Q: What does PBEsol give for AlB2-type TaB2 [P6/mmm]?
A: The shear modulus G is 215 GPa and the E is 527 GPa.
Experiment gives it a shear modulus of 228 GPa (powder) and a Young's modulus of 550 GPa.

Task: estimate the r2SCAN result for Zr6CoGa2 [P-62m].
Answer: shear modulus G 56 GPa and E 145 GPa

Q: What does r2SCAN give for Y2AgCd [P4/mmm]?
A: The shear modulus G is 29 GPa and the E is 75 GPa.

Q: What does r2SCAN give for BaLaAuS3 [Pnma]?
A: The shear modulus G is 16 GPa and the E is 42 GPa.

Task: estimate the r2SCAN+rVV10 result for TbBr [R-3m].
Answer: shear modulus G 17 GPa and E 42 GPa

Q: What does r2SCAN+rVV10 give for Ti3Hg3O [Fd-3m]?
A: The shear modulus G is 35 GPa and the E is 96 GPa.

Task: estimate the r2SCAN result for LaRhGa3 [Cmcm].
Answer: shear modulus G 52 GPa and E 133 GPa

Q: What does r2SCAN give for Sc4GeN3 [P63/mmc]?
A: The shear modulus G is 120 GPa and the E is 289 GPa.

Task: estimate the r2SCAN result for LiPd2Ag [I4/mmm].
Answer: shear modulus G 38 GPa and E 103 GPa

Q: What does r2SCAN give for FeSe2 [Pa-3]?
A: The shear modulus G is 108 GPa and the E is 251 GPa.

Task: estimate the r2SCAN result for Cd2ZnS3 [Imm2].
Answer: shear modulus G 22 GPa and E 59 GPa

Task: estimate the PBEsol result for Zr2As3Se [P4mm].
Answer: shear modulus G 63 GPa and E 160 GPa